{"formula": "BiAsSe3", "sg": "R3m", "case": "at a pressure of 2 GPa", "xc": "sX-LDA", "theoretical min. direct gap [eV]": 0.392}
{"formula": "BaSr3ZnAu", "sg": "Pmm2", "xc": "HSE", "remark": "doubtful: it relaxed to a cell whose proportions differ from the given one's by over 8%", "N(E) within ~0.4 eV of EF [states/eV per atom]": 0.947, "maximum phonon frequency at Γ (simulation cell) [cm⁻¹]": 119.0, "energy relative to the composition-weighted average of Sr4ZnAu and Ba4ZnAu in their P4/mmm forms [meV per atom]": -2.889}
{"formula": "TiGeO4", "sg": "I41/a", "xc": "r²SCAN", "density ρ [g/cm^3]": 5.395, "nearest-neighbor distance averaged over all atoms [Å]": 1.806, "a [Å]": 4.692, "lattice parameter c [Å]": 10.32, "mean Ti-site bond distance (CN = 8) [Å]": 2.108}
{"formula": "Fr2CsAuF6", "sg": "Fm-3m", "xc": "PET-MAD-S 1.6 (machine-learned potential)", "ΔEf [eV/atom]": -2.22}
{"formula": "Nb2Co3Cu", "sg": "R-3m", "xc": "PBEsol+SOC", "N(E) within ~0.2 eV of EF [states/eV per atom]": 1.356}
{"formula": "smithsonite (ZnCO3)", "case": "-3% biaxial strain parallel to (11-20), zero out-of-plane strain", "xc": "PBE0", "theoretical energy gap [eV]": 6.63}
{"formula": "W3Mo", "sg": "Fm-3m", "xc": "r²SCAN", "a [Å]": 6.328, "density ρ [g/cm^3]": 16.97, "nearest-neighbor distance averaged over all atoms [Å]": 2.740}
{"formula": "Rh5Cu", "sg": "P4/mmm", "case": "at 12 GPa", "xc": "r²SCAN", "a [Å]": 2.655, "lattice parameter c [Å]": 10.93, "density ρ [g/cm^3]": 12.45, "nearest-neighbor distance averaged over all atoms [Å]": 2.601, "shortest Cu nearest-neighbour distance [Å]": 2.565, "distance from copper to the furthest atom in its first coordination sphere [Å]": 2.655}
{"formula": "Zr2CN4", "sg": "P-3m1", "xc": "LDA", "B0 [GPa]": 182}
{"formula": "In2Ga2AsSb3", "sg": "Pmm2", "case": "(100) in-plane biaxial strain of -1%", "xc": "HSE", "theoretical min. direct gap [eV]": 0.350}
{"formula": "TiHg2Cu3", "sg": "P-3m1", "xc": "r²SCAN", "N(E) within ~0.2 eV of EF [states/eV per atom]": 0.578}
{"formula": "ScHf5", "sg": "P-62m", "xc": "GGA-PBEsol", "N(E) within ~0.4 eV of EF [states/eV per atom]": 0.841, "maximum phonon frequency at Γ (simulation cell) [cm⁻¹]": 211.6}
{"formula": "Bi3S3O2", "sg": "I4/mmm", "case": "+1.6% biaxial strain in the (001) plane", "xc": "HSE06+D3(BJ)", "theoretical min. direct gap [eV]": 0.753, "energy difference ΔE with respect to the unstrained lattice [meV per atom]": 6.775, "average of the two in-plane principal stresses (tension taken as positive) [GPa]": 3.364}
{"formula": "Mg2Cu", "sg": "P63/mmc", "experiment": "Mg2Cu (Fddd): volume = 18.22 Å³/atom (diffraction)", "xc": "PET-OMat-S (machine-learned potential)", "volume per atom [Å^3/atom]": 17.6}
{"formula": "HfTiSi", "sg": "I4/mmm", "xc": "HSE03", "N(E) within ~0.2 eV of EF [states/eV per atom]": 0.749}
{"formula": "Cs4Cu4Te3Se", "sg": "Cm", "case": "ε_[100] = -3%, uniaxial", "xc": "GGA-PBEsol", "softest optical mode frequency at q = 0 (negative if unstable) [cm⁻¹]": 14.92, "mean electronic dielectric constant ε∞": 4.869, "static refractive index n(0) averaged over directions": 2.207}
{"formula": "ZnCdSn3O8", "sg": "Cm", "case": "ε_[010] = +1%, uniaxial", "xc": "PET-MAD-S 1.6 (machine-learned potential)", "volume per atom [Å^3/atom]": 13.1}
{"formula": "CuAuBi3", "sg": "P21/m", "xc": "HISS", "volume per atom [Å^3/atom]": 25.5}
{"formula": "MnNi3Ga2", "sg": "P-3m1", "xc": "LDA", "ΔEf [eV/atom]": -0.30}
{"formula": "LaY3Fe4C4", "sg": "I4mm", "xc": "MACE-MPA-0 (machine-learned potential)", "remark": "without LO-TO splitting", "highest-frequency Γ mode without LO–TO splitting [cm⁻¹]": 431}
{"formula": "Rb6Au2IBr3", "sg": "C2", "case": "keeping the Cs6Au2IBr3 lattice", "xc": "GGA-PBEsol", "ε(0)": 8.4}
{"formula": "MoSi2-type Au2Al", "case": "ε_[110] = +1.6%, uniaxial", "xc": "EAM (force field)", "softest optical mode frequency at q = 0 (negative if unstable) [cm⁻¹]": 90.67}
{"formula": "Na2TlInBr4", "sg": "P2/m", "case": "ε_[100] = +1.5%, uniaxial", "xc": "HSE", "a [Å]": 7.806, "cell length b [Å]": 4.422, "lattice parameter c [Å]": 7.949, "density ρ [g/cm^3]": 4.377, "nearest-neighbor distance averaged over all atoms [Å]": 3.118, "shortest Br nearest-neighbour distance [Å]": 3.040}
{"formula": "ZrVC", "sg": "I-42d", "xc": "r²SCAN+SOC", "N(E) within ~0.4 eV of EF [states/eV per atom]": 0.587}
{"formula": "RhGeO4", "sg": "Cmmm", "case": "ε_[010] = -1%, uniaxial", "xc": "MACE-MPA-0 (machine-learned potential)", "volume per atom [Å^3/atom]": 10.3}
{"formula": "Ba2SrCaO4", "sg": "P2/m", "case": "+1.8% shear, axes [100] and [010]", "xc": "r²SCAN", "softest optical mode frequency at q = 0 (negative if unstable) [cm⁻¹]": 61.41, "mean electronic dielectric constant ε∞": 3.788, "static refractive index n(0) averaged over directions": 1.946}
{"formula": "Sr2Pd", "sg": "I4/mcm", "xc": "SCAN", "N(E) within ~0.2 eV of EF [states/eV per atom]": 0.444}
{"formula": "V6C5", "sg": "C2/m", "case": "keeping the Nb6C5 lattice", "experiment": "unstrained V6C5 (phase not stated): band gap = 0 eV (metallic, no gap)", "xc": "r²SCAN+SOC", "theoretical energy gap [eV]": 0.00}
{"formula": "PdTl2F6", "sg": "Fm-3m", "case": "ε_[110] = -1.5%, uniaxial", "xc": "r²SCAN", "density ρ [g/cm^3]": 6.725, "nearest-neighbor distance averaged over all atoms [Å]": 2.156, "shortest F nearest-neighbour distance [Å]": 1.918, "distance from fluorine to the furthest atom in its first coordination sphere [Å]": 1.919, "average strain perpendicular to the loading direction [%]": 0.547}
{"formula": "TaNbCN", "sg": "P-3m1", "xc": "PET-MAD-S 1.6 (machine-learned potential)", "remark": "without LO-TO splitting", "highest-frequency Γ mode without LO–TO splitting [cm⁻¹]": 578}
{"formula": "BeZnSeTe", "sg": "P3m1", "case": "at a pressure of 0.5 GPa", "xc": "LDA", "theoretical min. direct gap [eV]": 1.362}
{"formula": "CdSiN2", "sg": "I-42d", "xc": "BEEF-vdW", "theoretical energy gap [eV]": 1.71}